Simulation summary

DFT (PBE) gives the (0001) facet of LiFe6Ge4 (R-3m) (t_film = 6.4 Å) an E_vac − E_F of 4.90 eV.
DFT (PBE) gives CuCrS2 (R3m) a maximum spin magnetic moment on a single atom of 3.175 μ_B. Experiment gives it an ordered moment of 2.37 μB (for Cr, by neutron diffraction).
DFT (PBE) predicts that the (001) facet of fcc Co (t_film = 8.8 Å) has a surface energy of 2.53 J/m^2. When Co (Fm-3m) is measured, the mean surface energy is 2.282 J/m² (high temperature, near melting point).
DFT (PBE) gives a neutral Sn vacancy in SnGe2SeTe2 (P3m1) (24-atom supercell, elemental reference states) (remark: doubtful: it includes the strain energy of another functional's geometry) an E_f of 0.33 eV.
AM05 gives MnP-type FeP (Pnma) (remark: not the ground state) a DOS within ~0.2 eV of E_F of 0.523 states/eV per atom, a spin polarisation of the electronic states near the Fermi level of -40.09 % and a maximum spin magnetic moment on a single atom of 0.340 μ_B. In experiments on it, the ordered moment is 0.46 μB (MnP-type orthorhombic, helimagnetic, for Fe, neutron diffraction).
MACE-MPA-0+D3(BJ) (machine-learned potential) gives the (010) facet of ordered Hf0.5Ti0.5O2 (Pc) (t_film = 9.8 Å) a surface energy of 1.09 J/m^2.
DFT (PBEsol) gives the (100) facet of SrCa2F6 (I4/mmm) (t_film = 3.9 Å) a mean distance to the closest neighbouring atom of 2.256 Å, a slab thickness between the outermost nuclei of 2.096 Å and a shortest interatomic distance of 2.200 Å.
r2SCAN meta-GGA predicts that a (11-20)-oriented film of ordered Cs0.5Rb0.5I (slab thickness ca. 11 Å, Miller indices {110} referred to the underlying cubic lattice) has an ionization energy of 5.47 eV.
DFT (PBEsol) predicts that the (100) facet of CrNbO4 (I-4m2) (t_film = 7.7 Å) has an ionization energy of 4.88 eV.
DFT (PBEsol) gives the (11-20) facet of AgCuAl3 (P3m1) (t_film = 6.3 Å) a DOS within ~0.2 eV of E_F of 0.262 states/eV per atom.
SevenNet-0 (machine-learned potential) gives the (100) facet of rutile-type IrO2 (t_film = 4.5 Å) a surface energy of 1.04 J/m^2.
WC gives Hf2TiCN2 (Imm2) a DOS within ~0.2 eV of E_F of 0.319 states/eV per atom.
DFT (PBEsol) gives Nb at the Lu position in Lu2CoAl8 (Cmmm) (1 of 6 replaced) a lattice parameter along the a axis of 5.824 Å, a b-axis length of 5.821 Å, a c-axis lattice parameter of 10.83 Å, an average bond length at the dopant site (12 nearest neighbors) of 2.873 Å and a volume change per atom of -1.938 %.
r2SCAN+rVV10 gives a 2D slab of TlGaGe2Te2 (R3m) (1L nanosheet) (remark: doubtful) a CBM depth below vacuum of 5.22 eV.
DFT-LDA predicts that the (010) facet of ordered Hf0.5Zr0.5Si (Pmc21) (t_film = 10.5 Å) has an E_vac − E_F of 4.09 eV.
r2SCAN+D3(BJ) gives HfSn3S8 (P-3m1) a crystal density of 4.763 g/cc, a mean distance to the closest neighbouring atom of 2.562 Å, a lattice parameter along the a axis of 7.317 Å, a c-axis lattice parameter of 5.948 Å, an average distance d_avg from Hf to the 6 nearest atoms of 2.563 Å and an average distance d_avg from Sn to the 6 nearest atoms of 2.569 Å.
PET-OMAD-S+D3(BJ) (machine-learned potential) predicts that InGaSSe (Cm) has a polycrystalline shear modulus in the Voigt-Reuss-Hill approximation of 21.16 GPa and a VRH Young's modulus of 53.61 GPa.
SevenNet-l3i5 (machine-learned potential) predicts that SrGaAl2As (P3m1) has a polycrystalline shear modulus in the Voigt-Reuss-Hill approximation of 14.57 GPa, a VRH Young's modulus of 39.80 GPa, an elastic stiffness constant C11 of 69.97 GPa, an elastic stiffness constant C12 of 40.68 GPa, an elastic stiffness constant C13 of 37.58 GPa and an elastic stiffness constant C33 of 73.67 GPa.
PET-MAD-S 1.6+D3(BJ) (machine-learned potential) gives Pb substituting for Al (site 8 of 8) in Al8Se7S (Cm) (1 in 16) an energy of substitution of 1.61 eV.
PET-OMat-S (machine-learned potential) gives Pb3HgSeTe3 (Amm2) a cell volume per atom of 35.0 Å3/atom.
DFT (PBE) predicts that a 2D slab of In3TeSeS has a mean distance to the closest neighbouring atom of 2.661 Å, an out-of-plane distance between the outermost atoms of 5.902 Å, a lattice parameter along the a axis of 4.136 Å, a b-axis length of 21.36 Å, an average distance d_avg from Se to the 3 nearest atoms of 2.680 Å and an average distance d_avg from Te to the 3 nearest atoms of 2.858 Å.
DFT (PBEsol) gives a neutral I vacancy in Cs3BrI2 (Cmmm) (24-atom cell) a mean outward displacement of first-shell atoms from the defect site of -0.014 Å and a largest displacement of a host atom of 0.031 Å.
r2SCAN+D3(BJ) predicts that the (11-20) facet of MgGeN2 (R3m) (t_film = 6.4 Å) (remark: doubtful: it includes the strain energy of another functional's geometry) has a surface energy of 1.58 J/m^2.
DFT (PBE) gives a (001) film of SrS (about 12 Å thick, with Pb for the outermost Sr) a mean distance to the closest neighbouring atom of 2.862 Å, an out-of-plane distance between the outermost atoms of 8.856 Å and a minimum distance d_min from a substitution site to any atom in the rest of the slab of 2.861 Å.
DFT-LDA predicts that the (11-20) facet of ordered NiSe0.5S0.5 (P-6m2) (t_film = 5.4 Å) (remark: doubtful: it includes the strain energy of another functional's geometry) has a surface energy of 0.81 J/m^2.
DFT (PBE) gives the (110) facet of InSb (t_film = 11.7 Å) an ionization energy of 4.53 eV. As measured, the (110) surface of InSb (F-43m) has an ionisation energy of 4.77 eV (single crystal, (110) face, photoelectric threshold).
HSE06 hybrid DFT gives ordered InSe0.5S0.5 (P3m1) a theoretical band gap E_g of 1.32 eV.
DFT (PBEsol) gives CoCu3 (Pm-3m) an elastic stiffness constant C12 of 159.5 GPa, an elastic stiffness constant C44 of 97.80 GPa, a maximum spin magnetic moment on a single atom of 1.290 μ_B, a Poisson's ratio (Voigt–Reuss–Hill average) of 0.354, a polycrystalline longitudinal sound velocity of 5.212 km/s and a polycrystalline transverse sound velocity of 2.480 km/s.
DFT (PBEsol) predicts that a neutral C-on-N antisite in Zr2CN (P4/mmm) (32-atom cell) has a mean outward displacement of first-shell atoms from the defect site of -0.009 Å and a largest displacement of a host atom of 0.012 Å.
PBE+D3(BJ) predicts that the (110) surface of zinc-blende GaN (F-43m) (9.6 Å film) has a theoretical minimum direct band gap of 1.604 eV. When bulk GaN (cubic, F-43m) is measured, the band gap is 3.3 eV.
HSE06@PBE gives the (10-10) facet of KAlMo2O8 (P-3m1) (t_film = 4.9 Å) a theoretical minimum direct band gap of 2.147 eV.
DFT (PBE) predicts that Ta3S2O2 (Pm) has a DOS within ~0.4 eV of E_F of 0.360 states/eV per atom.